Calculated properties

CsKH$_6$PbO$_6$ (R3, no. 146)
functional: SCAN
volume per atom: 12 Å³ per atom

AlB$_3$N$_4$ (P$\bar{6}$m2, no. 187)
functional: GFN1-xTB (tight binding)
remark: doubtful: it relaxed to a cell whose proportions differ from the given one's by over 8%
volume per atom: 13 Å³ per atom

KO$_4$Cl (F$\bar{4}$3m, no. 216), at p = 4.5 GPa
functional: PBE+D3
volume per atom: 16 Å³ per atom
lab value: KO4Cl (F-43m) at ambient pressure: volume 17.37 Å³/atom (diffraction)

TaMoS4 (Pm)
functional: vdW-DF-cx
volume per atom: 18 Å³ per atom